- GePt₃S₄ [Pmmm, No. 47]: PET-OMAD-S (machine-learned potential) E_form -0.31 eV/atom
- gamma′-Cu₃Al: DFT-PBE E_form -0.19 eV/atom [lab value: Cu3Al (phase not stated): formation enthalpy = -16.8 kcal/mol (298 K)]
- Ti₃Nb₃C₄Si₂ [P3m1, No. 156]: DFT-r2SCAN (remark: doubtful: it includes the strain energy of another functional's geometry) E_form -0.76 eV/atom
- CsLuSn2O6 [I-42m]: SevenNet-l3i5 (machine-learned potential) E_form -1.88 eV/atom
- silicon dioxide [P6₅22, No. 179]: SevenNet-l3i5 (machine-learned potential) E_form -2.79 eV/atom [lab value: SiO2 (P3221): formation enthalpy = -910.6 kJ/mol (298.15 K, CODATA key value)]
- In₃Ga₄As₃Sb₄ [R3m, No. 160]: DFT-PBE E_form -0.18 eV/atom
- Cs2BaV4O12 [P4/mmm]: DFT-r2SCAN E_form -2.72 eV/atom
- chromium orthovanadate [Imma, No. 74]: DFT-PBE E_form -2.14 eV/atom
- RbAlSiO₄ [P6₃, No. 173]: DFT-r2SCAN (remark: doubtful: it includes the strain energy of another functional's geometry) E_form -3.06 eV/atom
- cadmium cobalt oxide (CdCoO₂) [Pmc2₁, No. 26]: DFT-PBEsol E_form -0.80 eV/atom
- NbWS₂Se₂ [P3m1, No. 156]: DFT (LDA) (remark: doubtful: it includes the strain energy of another functional's geometry) E_form -0.92 eV/atom
- NaLiB₂O₄ [C2, No. 5]: MACE-MPA-0 (machine-learned potential) E_form -2.38 eV/atom
- tungsten tantalum selenide (WTaSe₄) [P6̄m2, No. 187]: rev-vdW-DF2 E_form -0.67 eV/atom
- InGa3O6 [Cm]: r²SCAN+rVV10 (remark: doubtful: it includes the strain energy of another functional's geometry) E_form -2.01 eV/atom
- CdZnGeO₄ [Imma, No. 74]: MACE-MPA-0 (machine-learned potential) E_form -1.52 eV/atom
- TaSi₇C₈ [P3m1, No. 156]: revPBE (remark: doubtful: it includes the strain energy of another functional's geometry) E_form -0.13 eV/atom
- Re3Mn3In2C2 [P-4m2]: DFT-r2SCAN (remark: not the ground state; doubtful) E_form 0.12 eV/atom
- magnesium zinc selenide (MgZnSe₂) [P3m1, No. 156]: vdW-DF-cx E_form -0.94 eV/atom
- ZrSiC₂ [Cm, No. 8]: SevenNet-0 (machine-learned potential) E_form -0.13 eV/atom
- gallium aluminum nitride (GaAlN₂) [Cm, No. 8]: r²SCAN+D4 (remark: doubtful: it includes the strain energy of another functional's geometry) E_form -1.20 eV/atom
- indium gallium phosphide (In₃Ga₄P₇) [R3m, No. 160]: DFT (LDA) (remark: doubtful: it includes the strain energy of another functional's geometry) E_form -0.29 eV/atom
- MoCoNi2 [Pmmm]: rev-vdW-DF2 (remark: not the ground state; doubtful: it includes the strain energy of another functional's geometry) E_form 0.04 eV/atom
- CdCo₂SiO₅ [P4/nmm, No. 129]: PBE+U E_form -1.88 eV/atom
- HfTlAlP2 [P-4m2]: r²SCAN+rVV10 (remark: doubtful: it includes the strain energy of another functional's geometry) E_form -0.26 eV/atom